Simulation summary

orthorhombic TiPtSi in No. 62, (112) surface / r2SCAN / surface formation energy 2.00 J/m2
rhombohedral TlMg8Sc15O32 in No. 166, without spin polarization / r2SCAN0 / ρ_calc 3.95 g/cm^3
tetragonal Ag16Mg7InO32 in No. 82 / r2SCAN / ρ_calc 6.50 g/cm^3 / energy above the convex hull of competing phases 86 meV/atom / cohesive energy Ec 3.52 eV per atom / D(EF) 0.16 per eV per atom
tetragonal LiSc3Te4 in No. 139 / r2SCAN+rVV10 (remark: 97% if the elements aren't told apart) / percentage of total facet area from the dominant form in the equilibrium morphology 63 %
AgBiOSe in P4/nmm / HSE06 / calculated band-gap energy 1.14 eV [measured: band gap = 0.95 eV (powder, diffuse reflectance)]
rhombohedral BaSn2P2 in No. 166 / r2SCAN / bulk modulus B0 44 GPa
triclinic Ga2TeS5 in No. 1, (1-21) surface / r2SCAN+rVV10 / surface formation energy 0.36 J/m2
monoclinic cesium chlorochromate in No. 14 / r2SCAN+rVV10 / formation energy from the elements -1.94 eV per atom
trigonal KPt2Se3 in No. 164 / r2SCAN+rVV10 / net magnetic moment μ 0.00 Bohr magnetons per atom
TiNb3O6 in R-3 / r2SCAN, for its lowest face / surface energy γ 0.92 J/m2 / surface IP 4.63 eV
Cu3GeS4 in I-42m / r2SCAN+rVV10 / calculated band-gap energy 0.00 eV
trigonal Be35RhO36 in No. 156 / r2SCAN / net magnetic moment μ 0.00 Bohr magnetons per atom
Gd2BiO2 in I4/mmm, (101) surface / r2SCAN / workfunction 3.43 eV
tetragonal silver(I,III) oxide in No. 133 / r2SCAN / formation energy from the elements 0.19 eV per atom [measured: Ag2O2 (P21/c): formation enthalpy = -24.7 kJ/mol, or -0.064 eV/atom (298 K)]
tetragonal Rb2HgSnTe4 in No. 121 / an optimally tuned hybrid with spin-orbit coupling / calculated band-gap energy 1.31 eV
orthorhombic LiSr2Ge3 in No. 69 / r2SCAN / net magnetic moment μ 0.00 Bohr magnetons per atom
rhombohedral Sr4IrO6 in No. 167, (13-41) surface / r2SCAN (remark: may be polar) / surface formation energy 1.13 J/m2
cubic Mn2VGe in No. 225, (110) surface / RPBE (remark: on (110), next to Mn and V) / ΔE‡(N2* dissociation, RPBE) 1.27 eV / RPBE activation energy for N2 dissociation from the gas phase 0.21 eV / RPBE dissociative adsorption energy of N2 (adjacent fragments) -0.41 eV / RPBE transition-state energy for N2 dissociation 0.212 eV
triclinic Ga7Ta8TcF48 in No. 1 / HSE06 / calculated band-gap energy 1.81 eV
monoclinic LiSbO2 in No. 15 / r2SCAN+D4 / formation energy from the elements -1.72 eV per atom
Cu3AlS4 in P-43m, (221) surface / r2SCAN / surface formation energy 0.66 J/m2
CaGaO(BO3) in Ccc2 / HSE06 / calculated band-gap energy 5.82 eV
hexagonal Sc3GeN2 in No. 194, Cl_i / r2SCAN / change in the cell's net magnetic moment due to a single chlorine interstitial 0.00 Bohr magnetons
monoclinic NbW4 in No. 12 / r2SCAN / shear modulus of elasticity 133 GPa / Young's modulus of elasticity 347 GPa